Simulation summary

Pb3Sn2SeTe4 in I4/mmm, (110) surface, 9.5 Å film
functional: HISS
calculated lowest direct bandgap: 0.898 eV

InGa2Sb3 in Cmc21, (110) surface, 4.3 Å film
functional: HSE06
calculated lowest direct bandgap: 2.138 eV

Ga3Al2NP4, (010) film, about 8 Å thick (on the ordered crystal's own axes), with Sb for the outermost P
functional: r²SCAN
calculated lowest direct bandgap: 1.317 eV

monoclinic SbGaTe₃ in #11
functional: SCAN+rVV10
calculated lowest direct bandgap: 0.481 eV

hexagonal molybdenum telluride (MoTe₂) in #186, nanosheet, layer number N = 1
functional: MS1
calculated lowest direct bandgap: 1.132 eV
expt.: bulk MoTe2 (P63/mmc): smallest direct gap = 1.03 eV (room-temperature photoluminescence)

InGaS2 in C2/c, (010) surface, 11.9 Å film
functional: HSE06
calculated lowest direct bandgap: 0.841 eV

monoclinic yttrium scandium oxide (YScO₄) in #8, (010) surface, d_slab = 7.1 Å
functional: HISS
calculated lowest direct bandgap: 4.837 eV

Ag2HfCl6 in P-31m, sheet, 3 layers
functional: r2SCAN+D3(BJ)
calculated lowest direct bandgap: 3.051 eV